Simulation summary

According to GGA-PBEsol, tetragonal In2AgSb in P4/mmm, tetragonal has a volume of 23.5 Å³ per atom.
According to LDA, AsSeI in C2/m has a volume of 28.4 Å³ per atom. Experiment gives AsSeI (P21/c) a volume of 30.09 Å³/atom (diffraction).
At the r2SCAN-L level, tetragonal VPt3Zn2 in P4/mmm, tetragonal shows a volume of 14.5 Å³ per atom.
At the GGA-PBEsol level, trigonal Sc3UCo6Ge2 in P3m1, trigonal (+1% (0001) biaxial strain) shows a volume of 13.8 Å³ per atom.
According to GGA-PBEsol, hexagonal Pd3InSn2 in P6/mmm, hexagonal (P6/mmm site ordering, fraction of unlike pairs = 30%) has a volume of 19.8 Å³ per atom.
According to SOGGA, PuS in P63/mmc (started as wurtzite) has a volume of 25.3 Å³ per atom. Experiment gives PuS (Fm-3m) a volume of 21.21 Å³/atom (diffraction).
According to GGA-PBEsol, cubic MnRuZnGa in F-43m, cubic (parallel spin alignment) has a volume of 13.1 Å³ per atom.
According to MACE-MPA-0 (machine-learned potential), cubic W3Pt in Pm-3n, cubic has a volume of 15.5 Å³ per atom.
According to PET-MAD-S 1.6 (machine-learned potential), Ge3Si5 in Fmm2 has a volume of 21.1 Å³ per atom.
According to r²SCAN, monoclinic MgAu2SiS2TeSe in Cc, monoclinic has a volume of 24.8 Å³ per atom.
According to GGA-PBEsol, hexagonal HgTe in P63/mmc, hexagonal (at 4 gigapascals) has a volume of 30.9 Å³ per atom. In the lab, HgTe (F-43m) at ambient pressure shows a volume of 33.85 Å³/atom (diffraction).
At the PET-OMat-S+D3(BJ) (machine-learned potential) level, trigonal ordered In0.75Ga0.25Se in P3m1, trigonal (-0.8% uniaxial strain parallel to [11-20]) shows a volume of 28.0 Å³ per atom.